Simulation summary

Within PET-MAD-S 1.6 (machine-learned potential), high-temperature clinoenstatite (magnesium metasilicate) (C2/c, monoclinic) (-1.5% (001) biaxial strain) is found to have an average volume per atom of 11 A^3/atom. When unstrained MgSiO3 (Pbca) is measured, the volume is 10.43 Å³/atom (diffraction).

Within PBE, Al16Hf3Sr3 (C2/m, monoclinic) (-1% (001) biaxial strain) is found to have an average volume per atom of 21 A^3/atom.

Within PBEsol, Hf2SrBaO6 (P4/mmm, tetragonal) (+0.8% [100] uniaxial strain) is found to have a cell length c of 8.237 Å, a calculated density of 7.979 g/cm^3, an average nearest-neighbor distance of 2.226 Å, a minimum first-shell coordination distance d_min of Ba of 2.926 Å, a longest Ba–neighbour distance in the first coordination sphere of 2.963 Å and an average Poisson strain of -0.147 %.

Within PBE+D4, ZnCd2Cl6 (P-3m1, trigonal) (remark: doubtful: it includes the strain energy of another functional's geometry) is found to have an enthalpy of formation of -1.2 eV/atom.